Calculated properties

AlGa2P2As in P-3m1 was studied in SG4, where its min. optical phonon freq. at Γ (imag. as negative) equals 78.35 1/cm.
Within GAM, Co2TiAl in P4/mmm is found to have a DOS within ~0.2 eV of EF of 0.422 states/eV per atom, an average Fermi velocity of 3.369 10⁵ m/s, a spin polarization near EF of 65.49 % and a max. atomic spin moment ms of 0.743 μ_B. As measured, Co2TiAl (Fm-3m) has an ordered moment of 0.35 μB (for Co).